A neutral copper-on-nickel antisite (Cu(Ni)) (next to 4 Co and 8 Ni) in CoNi6Cu in P4/mmm (32-atom cell) was studied in rev-vdW-DF2, where its DOS near E_F (about ±0.4 eV) equals 1.293 states/eV per atom, its spin polarisation in the vicinity of the Fermi level equals -58.87 %, its total spin magnetic moment of the cell equals 19.27 μ_B and its largest local spin magnetic moment μ_spin equals 1.687 μ_B.
Within OFR2, a neutral Si vacancy (next to 1 Ni, 3 Si and 3 Ti) in TiNi2Si6 in P-3m1 (36-atom cell, from the pure elements) (remark: doubtful: it includes the strain energy of another functional's geometry) is found to have a defect formation enthalpy ΔH_f of 1.1 eV.
Pt2Si3 in P63/mmc was studied in r2SCAN+D3(BJ)-ATM+SOC, where its DOS near E_F (about ±0.4 eV) equals 0.251 states/eV per atom.
A neutral vacancy on the niobium sublattice (V(Nb)) in Nb6MoSn in Pm-3 (32-atom cell, from the pure elements) was studied in MACE-MPA-0 (machine-learned potential), where its defect formation enthalpy ΔH_f equals 2.8 eV.
Sodium replacing platinum (Na(Pt)) in L12 CoPt3 (1 in 24) was studied in GGA-PBEsol, where its energy of substitution equals 1.1 eV.
Within GGA-PBEsol, Pt4NiAg in P4/mmm is found to have a DOS near E_F (about ±0.2 eV) of 1.179 states/eV per atom, a spin polarisation in the vicinity of the Fermi level of -10.05 % and a largest local spin magnetic moment μ_spin of 0.730 μ_B.
Within WC, the (1 1 0) K2VBr6 surface in C2/m (11.7 Å film) is found to have a DOS near E_F (about ±0.2 eV) of 0.759 states/eV per atom, a spin polarisation in the vicinity of the Fermi level of 100 % and a largest local spin magnetic moment μ_spin of 1.037 μ_B.
Within EAM (force field), NiAg3Cu2Al8 in Pm (remark: doubtful: it relaxed to a cell whose proportions differ from the given one's by over 8%) is found to have a S-wave velocity of the polycrystalline material of 2.544 km s⁻¹ and a Debye temperature Θ_D from the average sound velocity of 340.1 K.
Gold replacing magnesium (Au(Mg)) in huanzalaite (MgWO4) (1 in 4) was studied in GGA-PBEsol (remark: doubtful: the moment doesn't fit the electron count, so bands are partly filled on this k-mesh), where its total spin magnetic moment of the cell equals 0.655 μ_B and its largest local spin magnetic moment μ_spin equals 0.299 μ_B.
Within GGA-PBEsol, the (0 0 1) Nb2Ni7 surface in C2/m (11.7 Å film) is found to have a DOS near E_F (about ±0.2 eV) of 0.934 states/eV per atom.
the (11-20) KMgSbCl6 surface in P312 (13.4 Å film) was studied in HSE06, where its mean distance to the closest neighbouring atom equals 2.514 Å, its film thickness t from the outermost nuclear positions equals 12.54 Å and its closest atom–atom distance equals 2.285 Å.
Within r²SCAN, arsenic replacing silicon (As(Si)) (site 6 of 6) in PdSi3P2 in P1 (1 in 18) is found to have an energy of substitution of 1.1 eV.
Within LDA, Ti2NbMo5 in I4/mmm is found to have a DOS near E_F (about ±0.4 eV) of 1.035 states/eV per atom.
Within PET-OMat-S (machine-learned potential), Mg4LaIr2 in P42/mnm is found to have an E_form of -0.4 eV per atom.
A neutral vacancy on the platinum sublattice (V(Pt)) in Pt2CuGa in I4/mmm (32-atom cell) was studied in r²SCAN, where its DOS near E_F (about ±0.4 eV) equals 0.263 states/eV per atom.
Within SevenNet-0 (machine-learned potential), the (11-20) In5P3As2 surface in R-3m (7.8 Å film) is found to have a surface energy γ of 0.4 J/m^2.
Within rev-vdW-DF2, Cr2Ga2SeS5 in Cm is found to have a magnetic moment per atom of 0.6 μB/atom.
TiMoReS6 in Cm was studied in LDA (remark: doubtful: it includes the strain energy of another functional's geometry), where its E_form equals -1.1 eV per atom.
Within HSE06, the (110) surface of η-Mn3N2 in I4/mmm (7.9 Å film) (remark: not the ground state; doubtful: it includes the strain energy of another functional's geometry) is found to have a surface energy γ of 0.4 J/m^2.
Ca2MgSe3 in Immm was studied in GW (G0W0@r2SCAN), where its computed largest spacing between adjacent energy levels near the Fermi level equals 3.845 eV and its computed E_LUMO − E_HOMO equals 3.845 eV.
Within GGA-PBEsol, Li substituting for Ga (9-fold site) in CaCo2Ga3 in Cmcm (1 in 12) is found to have a DOS near E_F (about ±0.4 eV) of 0.745 states/eV per atom.
Within HSE06, the (0 1 0) Hf4Zr2CN5 surface in C2/m (4.8 Å film) (remark: doubtful: it includes the strain energy of another functional's geometry) is found to have a surface energy γ of 3.1 J/m^2.
Within MACE-MPA-0 (machine-learned potential), CaCuIn2 in Cmcm is found to have a mean atomic volume of 23 Å³ per atom. Experimentally, it has a volume of 22.09 Å³/atom (diffraction).
A neutral vacancy on the sulfur sublattice (V(S)) (site 7 of 10) in Zr2Sn2PtS10 in P3m1 (45-atom cell, from the pure elements) was studied in HSE06+D3(BJ) (remark: doubtful: it includes the strain energy of another functional's geometry), where its defect formation enthalpy ΔH_f equals 2.1 eV.
Bi2YInO6 in Pc was studied in rSCAN (remark: doubtful: it includes the strain energy of another functional's geometry), where its formation energy referenced to the Pna21 phases of BiInO3 and BiYO3 equals 5.008 meV/atom.
The (100) surface of HoSF in P4/nmm (3.7 Å film) was studied in EV93, where its EA equals 5.3 eV.
the (11-20) SrCa3Cu4 surface in P3m1 (10.4 Å film) was studied in r²SCAN, where its surface energy γ equals 0.8 J/m^2.
A neutral native magnesium interstitial (Mg(i)) in MgZn3W4O16 in P2 (24-atom cell, from the pure elements) was studied in HSE06 (remark: doubtful: it includes the strain energy of another functional's geometry), where its defect formation enthalpy ΔH_f equals 0.1 eV.
Within PET-OMAD-S (machine-learned potential), aluminum replacing gallium (Al(Ga)) (site 1 of 3) in Sr2Ir3AuGa4 in C222 (1 in 12) is found to have an energy of substitution of -0.3 eV.
Lanthanum replacing tungsten (La(W)) in delta-WN in P-6m2 (1 in 18) was studied in r²SCAN, where its unit cell dimension a equals 2.891 Å, its c-axis lattice parameter equals 3.041 Å, its mean distance between the dopant and its 6 nearest neighbours equals 2.469 Å and its volume change per atom equals 8.025 %.
A slab cut parallel to the (010) plane of InPd4Sb3 (about 11 Å thick (on the ordered crystal's own axes)) was studied in r²SCAN (remark: doubtful: this method may have relaxed the cell to another structure than the given one), where its DOS near E_F (about ±0.2 eV) equals 0.564 states/eV per atom.
Within r²SCAN, Hf5MoN6 in P-62m is found to have a unit cell dimension a of 5.344 Å, a c-axis lattice parameter of 5.506 Å, a density ρ of 13.08 g/cm^3, a mean distance to the closest neighbouring atom of 2.238 Å and a closest atom–atom distance of 2.235 Å.